Task: estimate the DFT-HSE06 result for AsCa2Cs2P [#99].
Answer: lattice parameter along the a axis 5.141 Å and length of lattice vector c 8.215 Å

Q: What does DFT-HSE06 give for Li4O5Te [#2]?
A: The lattice parameter along the a axis is 5.105 Å, the b-axis length is 5.185 Å and the length of lattice vector c is 7.727 Å.
When it is measured, a = 5.175, b = 7.749, c = 5.098 Å (diffraction, on the paper's own axes).

Q: What does r²SCAN+D3(BJ) give for a Hf_Ga center (site 2 of 2) in gamma-GaSe (1 in 14)?
A: The lattice parameter along the a axis is 3.788 Å, the length of lattice vector c is 23.84 Å, the average bond length at the dopant site (4 nearest neighbors) is 2.585 Å and the relative change in mean atomic volume is 0.641 %.

Task: estimate the DFT-r2SCAN result for Re6SiV5 [#65].
Answer: lattice parameter along the a axis 4.265 Å, b-axis length 12.79 Å, length of lattice vector c 6.023 Å, ρ 14.15 g/cm³, average nearest-neighbor distance ⟨dNN⟩ 2.599 Å and mean separation ⟨d⟩ between vanadium and its 8 closest neighbors 2.609 Å

Task: estimate the DFT-r2SCAN result for Au3CuMg [#15].
Answer: lattice parameter along the a axis 4.743 Å, b-axis length 14.85 Å and length of lattice vector c 4.749 Å

Task: estimate the DFT-r2SCAN result for Ge7Si3 [#119].
Answer: lattice parameter along the a axis 3.957 Å and length of lattice vector c 27.98 Å

Q: What does DFT-r2SCAN give for a Ru_Mn center in Heusler Co2GeMn (1 in 8)?
A: The lattice parameter along the a axis is 5.712 Å, the average bond length at the dopant site (8 nearest neighbors) is 2.474 Å and the relative change in mean atomic volume is 1.408 %.

Q: What does DFT-HSE06 give for monoclinic O4SiSr2?
A: The lattice parameter along the a axis is 5.694 Å, the b-axis length is 7.086 Å and the length of lattice vector c is 11.01 Å.
When it is measured, a = 5.661, b = 7.081 Å (298 K, synchrotron powder X-ray diffraction, on the paper's own axes).

Task: estimate the DFT-r2SCAN result for AsBaSb [#156].
Answer: lattice parameter along the a axis 4.853 Å, length of lattice vector c 4.823 Å, ρ 5.639 g/cm³, average nearest-neighbor distance ⟨dNN⟩ 3.065 Å and smallest interatomic separation 2.834 Å

Q: What does r²SCAN+rVV10 give for GeS7Sb4 [#11]?
A: The lattice parameter along the a axis is 11.34 Å, the b-axis length is 3.814 Å and the length of lattice vector c is 13.98 Å.

Task: estimate the DFT-r2SCAN result for CuNi3 [#25].
Answer: lattice parameter along the a axis 2.465 Å, b-axis length 4.053 Å and length of lattice vector c 4.300 Å

Task: estimate the DFT-r2SCAN result for AgPd8Zn2 [#71].
Answer: lattice parameter along the a axis 4.057 Å, b-axis length 6.909 Å, length of lattice vector c 11.96 Å, ρ 10.80 g/cm³, average nearest-neighbor distance ⟨dNN⟩ 2.627 Å and smallest interatomic separation 2.562 Å

Q: What does DFT-HSE06 give for a N_O center (next to 1 Sn) in CaO3Sn [#14] (1 in 24)?
A: The lattice parameter along the a axis is 6.476 Å, the b-axis length is 5.491 Å, the length of lattice vector c is 7.315 Å, the average distance from the dopant atom to the nearest neighboring atom is 2.049 Å and the relative change in mean atomic volume is 0.334 %.

Q: What does DFT-r2SCAN give for a Se_As center (site 1 of 2) in As3SbY4 [#65] (1 in 12)?
A: The lattice parameter along the a axis is 8.377 Å, the b-axis length is 11.85 Å, the length of lattice vector c is 4.183 Å, the average bond length at the dopant site (6 nearest neighbors) is 2.948 Å and the relative change in mean atomic volume is -0.155 %.

Task: estimate the DFT-HSE06 result for a Ge_O center in rhombohedral BaO3Ti (1 in 21).
Answer: lattice parameter along the a axis 5.828 Å, length of lattice vector c 7.156 Å, average bond length at the dopant site (2 nearest neighbors) 2.448 Å and relative change in mean atomic volume 7.197 %

Task: estimate the rev-vdW-DF2 result for a substitutional vanadium impurity at the niobium site (next to 3 Se and 3 Te) in NbSe2Te2W [#156] (25% V).
Answer: lattice parameter along the a axis 3.477 Å, length of lattice vector c 26.92 Å, average bond length at the dopant site (6 nearest neighbors) 2.606 Å and relative change in mean atomic volume -0.992 %

Q: What does DFT-r2SCAN give for an atomically thin sheet of Hf4S4Se6Zr?
A: The lattice parameter along the a axis is 3.734 Å, the b-axis length is 32.27 Å and the thickness t measured between outermost atomic centres is 3.262 Å.

Task: estimate the DFT-r2SCAN result for a B_C center in CSi5Sn2 [#6] (1 in 4).
Answer: lattice parameter along the a axis 6.649 Å, b-axis length 3.823 Å, length of lattice vector c 6.870 Å, average bond length at the dopant site (4 nearest neighbors) 2.254 Å and relative change in mean atomic volume 0.289 %

Task: estimate the r²SCAN+D3(BJ) result for a Ru_Ge center in GeS2 [#137] (1 in 8).
Answer: lattice parameter along the a axis 3.477 Å, length of lattice vector c 10.85 Å, average bond length at the dopant site (4 nearest neighbors) 2.211 Å and relative change in mean atomic volume -0.843 %

Q: What does DFT-r2SCAN give for Nb substituting for Re in Ca3ReO6 [P21/c] (1 in 4)?
A: The lattice parameter along the a axis is 5.533 Å, the b-axis length is 5.817 Å, the length of lattice vector c is 9.726 Å, the average bond length at the dopant site (6 nearest neighbors) is 1.996 Å and the relative change in mean atomic volume is 0.545 %.

Q: What does DFT-r2SCAN give for Cr23C6 [Fm-3m]?
A: The lattice parameter along the a axis is 10.48 Å.
When it is measured, a = 10.625 Å (cubic, reaction layer in SiC/Cr diffusion bond, X-ray diffraction).

Task: estimate the DFT-r2SCAN result for an Au_Pt center in Cu3Au-type Pt3Sn (8.33% Au).
Answer: lattice parameter along the a axis 4.039 Å, average bond length at the dopant site (12 nearest neighbors) 2.872 Å and relative change in mean atomic volume 1.035 %

Task: estimate the DFT-PBEsol result for F6InMoZn [#149].
Answer: lattice parameter along the a axis 5.498 Å and length of lattice vector c 5.798 Å

Q: What does r²SCAN+D3(BJ) give for Ni5S2Si [#139]?
A: The lattice parameter along the a axis is 3.494 Å, the length of lattice vector c is 16.83 Å, the ρ is 6.236 g/cm³, the average nearest-neighbor distance ⟨dNN⟩ is 2.249 Å and the mean separation ⟨d⟩ between sulfur and its 4 closest neighbors is 2.185 Å.

Task: estimate the DFT-PBEsol result for a Mn_Ru center in PtRu3 [#194] (8.33% Mn).
Answer: lattice parameter along the a axis 5.410 Å, length of lattice vector c 4.304 Å, average bond length at the dopant site (12 nearest neighbors) 2.674 Å and relative change in mean atomic volume -0.615 %

Task: estimate the DFT-PBEsol result for an In_Mo center in lacunar spinel AlMo4S8 [#216] (1 in 8).
Answer: lattice parameter along the a axis 9.810 Å, average bond length at the dopant site (9 nearest neighbors) 2.903 Å and relative change in mean atomic volume 4.415 %

Q: What does DFT-r2SCAN give for a Cl_Se center in Cd6SSe2Te3 [#25] (1 in 4)?
A: The lattice parameter along the a axis is 4.494 Å, the b-axis length is 13.56 Å, the length of lattice vector c is 6.256 Å, the average bond length at the dopant site (4 nearest neighbors) is 2.842 Å and the relative change in mean atomic volume is 1.551 %.

Q: What does DFT-r2SCAN give for Ba4Pd8S15Sb [#8]?
A: The lattice parameter along the a axis is 13.74 Å, the b-axis length is 13.77 Å and the length of lattice vector c is 8.150 Å.

Task: estimate the DFT-r2SCAN result for CGeSiSn [#26].
Answer: lattice parameter along the a axis 3.743 Å, b-axis length 6.481 Å and length of lattice vector c 5.981 Å

Task: estimate the DFT-r2SCAN result for MnNiO6Y2 [#12].
Answer: lattice parameter along the a axis 9.259 Å, b-axis length 5.281 Å and length of lattice vector c 5.363 Å

Task: estimate the DFT-HSE06 result for an As_S center in Cd3O2S [#9] (1 in 6).
Answer: lattice parameter along the a axis 6.534 Å, b-axis length 11.45 Å, length of lattice vector c 6.407 Å, average bond length at the dopant site (4 nearest neighbors) 2.617 Å and relative change in mean atomic volume 0.594 %

Task: estimate the DFT-r2SCAN result for Ag2RuSc3 [#123].
Answer: lattice parameter along the a axis 3.277 Å and length of lattice vector c 10.42 Å